First-principles data

Sb4SeTe5 (Cm, no. 8), at 4 GPa by rVV10 → calculated bandgap 0.00 eV
orthorhombic perovskite SrNbO3 by SevenNet-l3i5 (machine-learned potential) (remark: doubtful) → volume 13.6 Å³ per atom; vs measured: volume = 13.07 Å³/atom (diffraction)
SrAl2HfO6 (P4/mmm, no. 123), at 3 GPa by PBE (remark: doubtful) → hole effective mass mh* harmonically averaged over directions 0.856 mₑ
cubic perovskite yttrium monoaluminate by r²SCAN → bulk modulus K 222 GPa; vs measured: YAlO3 (Pnma): bulk modulus = 192 GPa (isothermal equation of state from diffraction to 8.8 GPa)
PdSi (palladium monosilicide) (F-43m, no. 216) by PET-OMAD-S (machine-learned potential) → ΔE relative to Pnma 611.2 meV per atom
wurtzite indium(III) antimonide by PBEsol → volume 34.6 Å³ per atom; vs measured: InSb (F-43m): volume = 34.12 Å³/atom (diffraction)
Lu2MnCrC4 (Pmmn, no. 59) by PBE → ΔEf -0.26 eV/atom
Cd3BeS2Se2 (P3m1, no. 156) by MACE-MPA-0 (machine-learned potential) → elastic constant C44 15.49 GPa